Simulation summary

Experimentally, InN (P63mc) has a bulk modulus of 126 GPa (wurtzite). GFN1-xTB (tight binding) predicts that wurtzite InN (P63mc) has a bulk modulus of 77 GPa.
PET-OMat-S (machine-learned potential) predicts that TaNb3P4 (Cc) (Cc order with 50% unlike pairs) has a bulk modulus of 189 GPa.
GGA-PBEsol predicts that the indium aluminum oxide InAlO3 (R-3, no. 148) has a bulk modulus of 199 GPa.
PW91 gives ordered Mg0.2Hg0.2Zn0.6S (R3m, no. 160) a bulk modulus of 62 GPa.
EAM (force field) gives AgCu2Al2 (R3m) a bulk modulus of 113 GPa.
As measured, SiC (phase not stated) has a bulk modulus of 220 GPa (approximate). DFT-LDA predicts that wurtzite carborundum has a bulk modulus of 231 GPa.
r²SCAN predicts that ordered Zr0.75Ti0.25N (Pm-3m, no. 221) has a bulk modulus of 267 GPa.
PBE+D3(BJ) gives CdBrI (P-4m2, no. 115) (constrained to the HgBrI lattice) a bulk modulus of 14 GPa.
EAM (force field) predicts that TaW2Mo intermetallic (P2/m, no. 10) has a bulk modulus of 265 GPa.
In the lab, Fe0.8Ni0.2 (alloy, ε (hcp), P63/mmc) shows a bulk modulus of 171.8 GPa (high-pressure phase, extrapolated to zero pressure, diamond-anvil XRD). MEAM (force field) gives Fe4Ni (I4/mmm) a bulk modulus of 171 GPa.
When Cs2SnBr6 (Fm-3m) is measured, the bulk modulus is 11 GPa (powder, synchrotron X-ray diffraction to 20 GPa). r2SCAN+SOC predicts that cubic cesium tin(IV) bromide has a bulk modulus of 11 GPa.
GGA-PBE predicts that MgTe (magnesium telluride) (Fm-3m, no. 225) has a bulk modulus of 47 GPa.